First-principles data

Formula  Space group  Case  Method  Remark  Result  observed
Cd2Mg2TeSe3  Pm  -  PET-OMAD-S (machine-learned potential)  -  mean atomic volume 28.7 Å3/atom  -
Ta2LaGe2  I4/mmm  -  HSE  doubtful: it includes the strain energy of another functional's geometry  heat of formation -0.64 eV per atom  -
TiSe2  Pbcn  on the lattice of PbSe2  HSE  -  calculated minimum direct band gap 1.287 eV; median energy of optical transitions 3.017 eV  TiSe2 (P-3c1): band gap 0.15 eV (film, 1 layer, 10 K, ARPES)
CdHg3S4  Amm2  -  GGA-PBEsol  -  K0 60 GPa  -
AgAlKFrCl6  F-43m  -  r²SCAN  -  energy at which optical absorption first reaches 10 per micrometre 5.455 eV; optical reflectivity at a wavelength of 589 nm 8.885 %; RI at 589 nm 1.849; extinction coefficient κ (λ = 589 nm) 0.000; RI at 193 nm 2.148; extinction coefficient κ (λ = 193 nm) 0.479  -
FeInNa2O4  P2/m  -  HSE  -  calculated electronic band gap 3.45 eV  -
InAl3BP5  Cm  -  MACE-MPA-0 (machine-learned potential)  -  mean atomic volume 19.8 Å3/atom  -
C3S8  P-1  at 4.5 GPa  r²SCAN+D3(BJ)  -  mean atomic volume 17.0 Å3/atom  C3S8 (P-1) at ambient pressure: volume 20.98 Å³/atom (diffraction)
CuAu3  Pmmn  -  MS-B86bl  -  mean density of states in a window of roughly ±0.2 eV centred on EF 0.308 states/eV per atom  -
Zn2Ba2AsSbF2  P4mm  -  GGA-PBEsol  -  wavenumber of the lowest-lying optical phonon at the Brillouin zone centre (negative if imaginary) 48.89 cm^-1  -
Al2PtRh2IrMn2  P-4m2  P-4m2 configuration, 67% heteroatomic pairs  GGA-PBEsol  -  mean atomic volume 13.6 Å3/atom  -
CdRhTe  F-43m  -  SevenNet-l3i5 (machine-learned potential)  -  wavenumber of the lowest-lying optical phonon at the Brillouin zone centre (negative if imaginary) 109.5 cm^-1  -
C8H8OSe2  P-1  -  BEEF-vdW  -  calculated minimum direct band gap 1.949 eV  -
Li9NO3  Pm-3m  -  GGA-PBEsol  -  calculated electronic band gap 3.04 eV  -
Mo2Y5O12  C2/m  [100] axis strained uniaxially by -1.5%  r²SCAN  -  a-axis lattice constant 12.08 Å; b 5.736 Å; c-axis length 7.545 Å; calculated density 5.524 g/cm^3; average nearest-neighbour interatomic distance 2.105 Å; minimum first-shell distance around Mo 1.909 Å  Mo2Y5O12 (C2/m): a = 12.238, b = 5.718, c = 7.484 Å (single crystal, single-crystal X-ray diffraction, on the paper's own axes)
TiMgF6  P-31c  [0001] axis strained uniaxially by -3%  PET-MAD-S 1.6 (machine-learned potential)  -  mean atomic volume 12.0 Å3/atom  -
TiSc4Se3  Cmmm  -  LDA  not the ground state  mean density of states in a window of roughly ±0.2 eV centred on EF 0.825 states/eV per atom; spin polarisation in the vicinity of the Fermi level 6.78 %; largest local magnetic moment (spin contribution) 1.968 Bohr magnetons  -
C10H6Tl2F4N4  C2/m  at 2 GPa  rVV10  doubtful  mh* (harmonic average over directions) 2.292 mₑ  -
Hg4CdMgP4  C2/m  -  r²SCAN  -  average of the 7 shortest interatomic distances from the Hg site 2.947 Å  -
K3SeO4F  I4/mcm  [100], [001] shear strain component = +0.75%  r²SCAN  -  average nearest-neighbour interatomic distance 2.121 Å; minimum first-shell distance around Se 1.654 Å; longest Se–neighbour distance in the first coordination sphere 1.655 Å  -
GaGeP  P3m1  -  PET-OMat-S (machine-learned potential)  -  Voigt–Reuss–Hill shear modulus 46.76 GPa; Hill Young's modulus EH 113.7 GPa; single-crystal elastic constant C11 134.6 GPa; single-crystal elastic constant C12 36.82 GPa; single-crystal elastic constant C13 27.14 GPa; single-crystal elastic constant C33 149.1 GPa  -
Ta3Co2Mo4  P-3m1  on the lattice of Ta3W2Mo4  GGA-PBEsol  -  net magnetization 0.40 μB/atom  -
In5AgLa  P4/mmm  under biaxial strain of -0.75% in the (001) plane  MS-B86bl  -  mean density of states in a window of roughly ±0.2 eV centred on EF 0.426 states/eV per atom  -
Ni5PtSi6  Pmm2  -  GGA-PBEsol  -  wavenumber of the lowest-lying optical phonon at the Brillouin zone centre (negative if imaginary) 74.54 cm^-1  -
In2MgS4  R-3m  -  PET-OMat-S+D3(BJ) (machine-learned potential)  -  single-crystal elastic constant C44 10.68 GPa; νH 0.314  -
tetragonal MoB  -  [001] axis strained uniaxially by -3%  r²SCAN  -  mean density of states in a window of roughly ±0.2 eV centred on EF 0.312 states/eV per atom; total energy per atom referenced to zero strain 14.95 meV atom⁻¹; longitudinal stress in uniaxial tension (+) or compression (−) -15.66 GPa  -
GaPdRhFe  F-43m  -  r²SCAN  doubtful: the cell is unstable against strain in DFT  single-crystal elastic constant C11 163.9 GPa; single-crystal elastic constant C12 209.5 GPa; single-crystal elastic constant C44 64.09 GPa  -
tetragonal scheelite VBiO4  I4_1/a  [001] axis strained uniaxially by -1%  vdW-DF2  -  calculated electronic band gap 2.26 eV  -
Pb2ZrTiO6  Pmm2  -  r²SCAN+rVV10  doubtful: it includes the strain energy of another functional's geometry  heat of formation -2.72 eV per atom  -
AlMn5Pt6  C2/m  -  r²SCAN  not the ground state  mean atomic volume 15.1 Å3/atom  -
K2CrCl2Br2  I4/mmm  -  GGA-PBEsol  -  calculated electronic band gap 0.00 eV  -
In5NAs3Sb  R3m  -  GGA-PBEsol  -  heat of formation 0.03 eV per atom  -